Computed values

1. Ru3VZr2Si3 [Amm2], -4.5% uniaxial strain parallel to [100]: PBEsol longest center-to-vertex distance in the Zr coordination polyhedron 2.954 Å, strain averaged over the two transverse directions 1.678 %
2. CdSn5O6 [Pmm2], under biaxial strain of +1% in the (001) plane: LDA (remark: doubtful) mean density of states in a window of roughly ±0.4 eV centred on EF 0.124 states/eV per atom
3. Ga4AsN3 [Cm]: PBEsol formation energy per atom -0.25 eV atom⁻¹
4. Ti2Si3C3Sn2 [R3m]: rev-vdW-DF2 net spin moment 0.06 μB/atom
5. La2CH2 [I-4m2]: PET-OMAD-S (machine-learned potential) (remark: without LO-TO splitting) ω_max(Γ) 1237 cm^-1
6. PdCo6 [P-3m1], under biaxial strain of -0.75% in the (0001) plane: MEAM (force field) strain energy Es 1.589 meV/atom, half-trace of the in-plane stress tensor (compression negative) -2.947 GPa
7. ZnSnO2 [Cm]: rev-vdW-DF2 calculated density 6.129 g/cc, mean distance to the closest neighbouring atom 1.995 Å, lattice constant a 5.154 Å, lattice constant b 4.674 Å, unit-cell parameter c 9.726 Å, conventional unit cell angle β 91.73 deg
8. Mn2P2S3Se3 [Cm], -1.5% biaxial strain in the (001) plane, other dimensions held: LDA net spin moment 0.00 μB/atom
9. WPI, free-standing 2D crystal, in-plane strain: -3%, biaxial: r2SCAN lowest ω_opt(Γ) (< 0 if imaginary) 94.47 cm^-1
10. YZnGaO4 [R3m], +1.6% biaxial strain in the (10-10) plane: GW (G0W0 from PBEsol) computed lowest direct band-gap energy E_dir 4.157 eV
11. TiCrCN [Pmmm], under +3% shear between [010] and [001]: PBE computed electronic band gap 0.00 eV
12. BiInSe2Te, sheet, -0.5% biaxial strain in its plane: PBE0@PBE computed electronic band gap 2.04 eV
13. Au [Im-3m]: PBE mean density of states in a window of roughly ±0.2 eV centred on EF 0.284 states/eV per atom, mean magnitude of the group velocity on the Fermi surface 14.02 10⁵ m/s
14. ZnSiS3 [Cc], +1.5% uniaxial strain parallel to [001]: PBEsol electron effective mass m* 0.61 m_0
15. MgZn5O6 [Cm], +2.4% biaxial strain in the (001) plane: PBE computed lowest direct band-gap energy E_dir 1.060 eV
16. SiSn [P63mc]: PBE calculated density 4.371 g/cc, mean distance to the closest neighbouring atom 2.622 Å, lattice constant a 4.275 Å, unit-cell parameter c 7.047 Å, mean bond length between the Sn site and its 4 nearest neighbours 2.626 Å
17. Ta4O5S5 [P-1]: SevenNet-0 (machine-learned potential) formation energy per atom -1.66 eV atom⁻¹
18. Si3CGe2 [Imm2], +1.5% biaxial strain in the (001) plane: GFN1-xTB (tight binding) mean atomic volume 18.5 A^3/atom
19. Zn2MgO3 [Cc], -3% uniaxial strain parallel to [001]: PBEsol mean atomic volume 11.7 A^3/atom
20. NbPBr [P-6m2], cell parameters taken from NbPCl: PBE+D3(BJ) mean distance to the closest neighbouring atom 2.570 Å, mean bond length between the Br site and its 3 nearest neighbours 2.623 Å
21. alpha-SnSe [Pnma], +1.5% uniaxial strain along [010]: LDA (VWN) computed lowest direct band-gap energy E_dir 0.635 eV; vs experimental value: unstrained SnSe (orthorhombic layered Pmcn, Pnma): smallest direct gap = 1.05 eV (300 K, polarised white-light reflection/transmission)
22. CdZn4S5 [R3m]: PBEsol reciprocal of the direction-averaged inverse hole effective mass 0.510 m_0
23. V4MnRb2O13 [I4mm]: PBE+U mean atomic volume 17.7 A^3/atom
24. TaMoS4 [P-6m2]: PBE+D3(BJ) mean atomic volume 18.0 A^3/atom
25. CrTaNb4N6 [P3m1]: PBE mean density of states in a window of roughly ±0.4 eV centred on EF 0.288 states/eV per atom, spin polarization ratio near the Fermi energy 33.95 %, largest on-site spin moment 0.695 Bohr magnetons
26. GaSr3PO7 [P63mc]: MACE-MPA-0 (machine-learned potential) lowest ω_opt(Γ) (< 0 if imaginary) -157.2 cm^-1
27. Hf2GeSiO8 [I-4m2]: PBEsol mean atomic volume 11.2 A^3/atom
28. Fe7Co [Immm], +0.5% biaxial strain in the (001) plane: MEAM (force field) strain energy Es 0.653 meV/atom, half-trace of the in-plane stress tensor (compression negative) 1.776 GPa
29. BAs [P-6m2]: GFN1-xTB (tight binding) computed lowest direct band-gap energy E_dir 0.485 eV; vs experimental value: BAs (zinc blende, F-43m): smallest direct gap = 4.12 eV (300 K, spectroscopic ellipsometry)
30. GaSnO2 [R-3m], at 7.5 GPa: r2SCAN mean atomic volume 12.2 A^3/atom
31. NbCrS2Se2 [P2/m], +2.4% uniaxial strain parallel to [010]: LDA mean density of states in a window of roughly ±0.2 eV centred on EF 0.506 states/eV per atom, spin polarization ratio near the Fermi energy 19.13 %, largest on-site spin moment 2.161 Bohr magnetons
32. MnS [Cmc21]: PBEsol net spin moment 0.00 μB/atom